ordered Mg₀.₅Zn₀.₅O (space group P6̄m2, no. 187), +1% uniaxial strain along [1-100] | DFT-PBEsol | computed smallest direct gap: 1.929 eV [experiment: Mg0.5Zn0.5O (alloy, P63mc): band gap = 4.5 eV (film)]
sodium hexafluorophosphate (space group Fm3̄m, no. 225) | DFT (r2SCAN) | computed band-gap energy: 8.40 eV
TiCu2Al (space group Fm-3m), at 8 GPa | PET-OMAD-S (machine-learned potential) (remark: without LO-TO splitting) | maximum zone-center phonon frequency (no LO-TO splitting): 312 cm⁻¹
NbRu₂Ti (space group Fm3̄m, no. 225) | DFT-PBEsol | K_0: 246 GPa
hcp yttrium (space group P6₃/mmc, no. 194), +1.5% biaxial strain in the (11-20) plane, other dimensions held | PBEsol+SOC | computed band-gap energy: 0.00 eV [experiment: unstrained Y (α, P63/mmc): band gap = 0 eV (a metal, no gap)]
Ti₂RhCu (space group P4mm, no. 99) | PET-OMat-S (machine-learned potential) | G_Hill: 56.71 GPa | Hill Young's modulus E_H: 150.5 GPa | stiffness matrix element C11: 184.9 GPa | stiffness matrix element C12: 126.1 GPa | stiffness matrix element C13: 124.4 GPa | stiffness matrix element C33: 182.3 GPa
potassium sulfide (space group Fm3̄m, no. 225) | PET-MAD-S 1.6 (machine-learned potential) | mean phonon thermal conductivity κ_ph at a temperature of 300 K: 3.942 W/(m·K) | isotopically pure lattice thermal conductivity κ_pure at 300 K, averaged over x, y and z: 3.966 W/(m·K)
alpha-scandium, at 3 GPa | DFT (r2SCAN) | intrinsic resistivity at 300 K: 54.9 uOhm cm [experiment: Sc (hexagonal close packed, P63/mmc) at ambient pressure: resistivity = 61 μΩ cm (293 K)]
zinc-blende AlAs (space group F-43m), -1.6% biaxial strain in the (110) plane | DFT-PBEsol | directionally averaged hole effective mass (harmonic mean): 0.239 m₀ | G_Hill: 40.27 GPa | Hill Young's modulus E_H: 103.2 GPa | E(ε) − E(0): 5.507 meV per atom | direction-averaged in-plane stress σ_ip (positive for tension): -2.415 GPa [experiment: unstrained AlAs (F-43m): shear modulus = 42.4 GPa, Young's modulus = 116 GPa]
PtSnO₂ (space group R3̄m, no. 166) | DFT (LDA) | density of states within about 0.2 eV of the Fermi energy: 0.481 states/eV per atom | average Fermi velocity: 3.920 10⁵ m/s
hexagonal Li3P (space group P63/mmc) | DFT-PBEsol | conduction-band effective mass: 0.29 m₀
β-cristobalite silica (space group I4̄2d, no. 122), +2% biaxial strain in the (001) plane | DFT-PBEsol | cell volume per atom: 15.9 Å3/atom [experiment: unstrained SiO2 (P3221): volume = 12.56 Å³/atom (298 K, diffraction)]
rock-salt strontium telluride (space group Fm3̄m, no. 225), +2.4% biaxial strain in the (111) plane | DFT-PBEsol | longitudinal sound velocity v_l (polycrystalline): 3.512 km/s | shear sound speed (polycrystalline): 2.069 km/s | Θ_D (elastic): 205.0 K
AuCu3-type YSn3 (space group Pm-3m) | revPBE | average Fermi velocity: 6.948 10⁵ m/s
TaSiC₂ (space group P3m1, no. 156) | r2SCAN+D3(BJ)-ATM | cell volume per atom: 12.2 Å3/atom
B1 lead sulfide, started as Pmmn | DFT (LDA) (remark: doubtful) | Grüneisen parameter at 300 K: 2.029 [experiment: Grüneisen parameter = 1.94 (galena)]